DFT results

Y2O2Se (yttrium oxyselenide) (space group No. 139) was studied in PBEsol, where its a equals 3.789 Å, its lattice constant c equals 11.95 Å, its D_calc equals 5.591 g/cm³, its mean nearest-neighbour (NN) spacing equals 2.414 Å, its shortest Se–neighbor distance in the first coordination shell equals 3.265 Å and its longest Se–X distance (X = first-shell neighbor) equals 4.108 Å.
Within PBEsol, zinc-blende GeC (space group F-43m) is found to have a hole effective mass (harmonic mean over directions) of 0.339 mₑ.
Within MACE-MPA-0 (machine-learned potential), Hf2Ti2NbN5 (space group No. 44) is found to have a shear modulus (VRH average) of 117.6 GPa, a VRH Young's modulus of 307.0 GPa, a Poisson's ratio νH in the Hill approximation of 0.305, a longitudinal sound velocity vl (polycrystalline) of 6.653 km s⁻¹, a transverse elastic wave velocity in the polycrystal of 3.524 km s⁻¹ and a Debye temperature derived from elastic moduli of 530.6 K.
Within PET-OMAD-S (machine-learned potential), NbP (niobium phosphide) (space group No. 187) (biaxially strained by -0.75% in the (10-10) plane) is found to have a lowest q = 0 optical phonon frequency ν_opt (minus sign if imaginary) of 367.9 cm-1.
Na2Bi2S3Se (space group Imm2) was studied in PBE, where its a equals 5.725 Å, its length of lattice vector b equals 5.795 Å, its lattice constant c equals 11.95 Å, its D_calc equals 5.354 g/cm³, its mean nearest-neighbour (NN) spacing equals 2.838 Å and its shortest S–neighbor distance in the first coordination shell equals 2.802 Å.
Within rev-vdW-DF2, W4S3Se5 (space group No. 156) (uniaxial [0001] strain of +0.75%) is found to have a hole effective mass (harmonic mean over directions) of 0.904 mₑ, a strain energy per atom of 0.100 meV atom⁻¹ and a longitudinal stress in uniaxial tension (+) or compression (−) of 0.351 GPa.
spinel manganese gallate was studied in SevenNet-l3i5 (machine-learned potential) (remark: not the ground state), where its B0 equals 166 GPa.
CdCoO2 (space group No. 65) was studied in MACE-MPA-0 (machine-learned potential), where its shear modulus (VRH average) equals 52.69 GPa, its VRH Young's modulus equals 139.7 GPa, its maximum zone-centre phonon frequency ω_max of the modelled cell equals 505.7 cm-1, its Poisson's ratio νH in the Hill approximation equals 0.325, its longitudinal sound velocity vl (polycrystalline) equals 5.420 km s⁻¹ and its transverse elastic wave velocity in the polycrystal equals 2.758 km s⁻¹.
Within r2SCAN, ZrPd4AuZn2 (space group R-3m) (at 5 GPa) is found to have an average volume per atom of 15 Å3/atom.
Rh (rhodium) was studied in CHGNet 0.3.0 (machine-learned potential), where its B0 equals 226 GPa. As measured, it has a bulk modulus of 267 GPa (polycrystal, 298 K).
Within PBEsol, In2PAs (space group No. 115) (biaxially strained by +0.8% in the (110) plane) is found to have a lowest q = 0 optical phonon frequency ν_opt (minus sign if imaginary) of 55.58 cm-1.
Within PET-OMAD-S (machine-learned potential), Mg6S3Te2Se (space group P31m) is found to have an elastic stiffness coefficient c44 of 10.40 GPa, a Poisson's ratio νH in the Hill approximation of 0.374, a longitudinal sound velocity vl (polycrystalline) of 4.467 km s⁻¹, a transverse elastic wave velocity in the polycrystal of 2.006 km s⁻¹ and a Debye temperature derived from elastic moduli of 226.4 K.
Within PBEsol, Hg2STe (space group No. 123) is found to have a mean density of states in a window of roughly ±0.2 eV centred on EF of 0.505 states/eV per atom and a Fermi-surface average of vF of 6.473 10⁵ m/s.
Sr2InNbO6 (space group No. 225) was studied in r2SCAN, where its theoretical bandgap equals 4.2 eV.
Within PBE, Sc2Fe3NiSi4 (space group No. 28) is found to have an a of 5.013 Å, a length of lattice vector b of 7.038 Å and a lattice constant c of 7.452 Å.
AlIn5N6 (space group No. 157) was studied in GFN1-xTB (tight binding), where its average volume per atom equals 16 Å3/atom.
MgNb2O6 (space group P-421m) was studied in MACE-MPA-0 (machine-learned potential), where its average volume per atom equals 12 Å3/atom. In the lab, MgNb2O6 (Pbcn) shows a volume of 11.31 Å³/atom (diffraction).
Within PET-MAD-S 1.6 (machine-learned potential), MoNbSi4 (space group Amm2) (remark: doubtful: it relaxed to a cell whose proportions differ from the given one's by over 8%; without LO-TO splitting) is found to have a highest phonon wavenumber at q = 0 (without LO–TO splitting) of 428 cm-1.
Within LAK, BiMn2VO7 (space group No. 8) (ε_biax = +2% in the (001) plane, all other strains zero) is found to have a conduction-band effective mass of 0.95 mₑ.
NiMn (space group No. 166) was studied in MACE-MPA-0 (machine-learned potential), where its formation energy equals 0.1 eV/atom.
In5YN6 (space group No. 157) was studied in r2SCAN, where its D_calc equals 6.448 g/cm³, its mean nearest-neighbour (NN) spacing equals 2.172 Å, its a equals 6.231 Å, its lattice constant c equals 5.722 Å and its average nearest-neighbor distance at the 4-coordinate Y site equals 2.256 Å.
Within PBE, Ti2Nb2Co5Ni (space group No. 123) is found to have an average volume per atom of 13 Å3/atom.
Within PBE, WTiC2 (space group No. 156) is found to have an average volume per atom of 12 Å3/atom.
Within PBE, BaZrO2F2 (space group R3m) is found to have a formation energy of -3.4 eV/atom.
Y2Sc2GaN5 (space group No. 160) was studied in SevenNet-l3i5 (machine-learned potential) (remark: without LO-TO splitting), where its highest phonon wavenumber at q = 0 (without LO–TO splitting) equals 608 cm-1.
cubic Ag2O (space group Pn-3m) was studied in PBEsol, where its lowest q = 0 optical phonon frequency ν_opt (minus sign if imaginary) equals 43.92 cm-1.
Within LDA, 3R-InCuO2 (under an applied pressure of 1.5 GPa) (remark: doubtful) is found to have a hole effective mass (harmonic mean over directions) of 3.158 mₑ.
Within PET-OMAD-S (machine-learned potential), AgBSi (space group No. 194) (under an applied pressure of 7.5 GPa) is found to have an average volume per atom of 13 Å3/atom.
Hf2Mo2C3 (space group R3m) (+3% biaxial strain in the (11-20) plane) was studied in PBE, where its a equals 3.275 Å, its lattice constant c equals 30.82 Å, its D_calc equals 10.44 g/cm³, its mean nearest-neighbour (NN) spacing equals 2.179 Å, its shortest C–neighbor distance in the first coordination shell equals 2.045 Å and its longest C–X distance (X = first-shell neighbor) equals 2.416 Å.
Within WC, AuAlO3 (space group No. 15) is found to have a conduction-band effective mass of 0.98 mₑ.
W2IrAg (space group No. 25) was studied in PBE, where its formation energy equals 0.2 eV/atom.
Within PBEsol, Ta3VS10 (space group P-4) is found to have a D_calc of 4.896 g/cm³, a mean nearest-neighbour (NN) spacing of 2.210 Å, an a of 7.985 Å, a lattice constant c of 4.864 Å and a mean distance between the S site and its first-shell neighbors of 2.273 Å.